{"formula": "α-MnO2", "case": "transition: Néel", "xc": "r²SCAN+U fit to orders, mean field", "molecular-field Néel point (fit to ordered spin states) [K]": 158}
{"formula": "WMoCl4F2", "sg": "Cm", "xc": "r²SCAN+rVV10", "ΔE_f [eV atom⁻¹]": -1.60}
{"formula": "rhombohedral Ba8PdTe5O24", "sg": "No. 160", "xc": "r²SCAN", "highest magnetic moment on any atom [μ_B]": 1.15, "magnetization [T]": 0.00}
{"formula": "rhombohedral NaTaWO6", "sg": "No. 146", "xc": "G₀W₀@r²SCAN", "theoretical direct–fundamental quasiparticle gap difference (G₀W₀, electron–hole interaction neglected) [eV]": 0.04}
{"formula": "Rb2SnO2F2", "sg": "I4/mmm", "xc": "r²SCAN+rVV10", "net magnetization [μ_B/atom]": 0.00}
{"formula": "LuScFe3Co", "sg": "R3m", "xc": "r²SCAN", "net magnetization [μ_B/atom]": 1.15}
{"formula": "hexagonal WI3", "sg": "No. 193", "xc": "r²SCAN+U+rVV10", "binding energy E_b between chains [meV/Å]": 147}
{"formula": "monoclinic Co(OH)2", "sg": "No. 12", "case": "double counting: following, kelvin: 600", "xc": "PBEsol+DMFT at 600 K", "relative DMFT spectral weight of the magnetic ions at the poorer gap edge (taken as 0 for no gap or a gap set by a wide band) [%]": 0.0, "mean persistent Co moment (DMFT) [μ_B]": 2.9}
{"formula": "hexagonal RbZn4As3", "sg": "No. 187", "xc": "r²SCAN+rVV10", "cell volume per atom [Å^3/atom]": 22.4, "lab value": "RbZn4As3 (P4/mmm): volume = 22.52 Å³/atom (200 K, diffraction)"}
{"formula": "trigonal CdSb2O6", "sg": "No. 162", "xc": "r²SCAN with spin-orbit coupling", "r2SCAN+SOC band gap [eV]": 2.47, "lab value": "band gap = 3.48 eV (powder, diffuse reflectance)"}
{"formula": "monoclinic NaMn3O6H2", "sg": "No. 12", "xc": "r²SCAN", "theoretical smallest direct band-gap energy E_g,dir [eV]": 1.58}
{"formula": "hexagonal GdPtSb", "sg": "No. 189", "xc": "GGA-PBE", "net magnetization [μ_B/atom]": 2.35}
{"formula": "cubic K4AgI3", "sg": "No. 221", "xc": "r²SCAN+rVV10", "ρ_calc [g/cm^3]": 3.15, "formation energy ΔE_cp relative to the most competing phases [meV/atom]": 84, "cohesion energy [eV atom⁻¹]": 2.59}
{"formula": "monoclinic ZnIn2S4", "sg": "No. 15", "xc": "GGA-PBE", "theoretical smallest direct band-gap energy E_g,dir [eV]": 1.74, "lab value": "ZnIn2S4 (hexagonal, P63mc): optical gap = 2.44 eV (powder, hydrothermal flower-like particles about 1 um across, approximate value, UV-vis diffuse reflectance)"}
{"formula": "Li3Ni2O5", "sg": "C2", "xc": "r²SCAN+U", "ΔE_f [eV atom⁻¹]": -1.54}
{"formula": "rhombohedral Tl2AgGaF6", "sg": "No. 148", "case": "gap: HSE06, wavelength: 589, thickness: 500", "xc": "an independent-particle absorption spectrum (r²SCAN+rVV10, shifted to HSE06's gap)", "Abbe number (ν_d)": 38.7}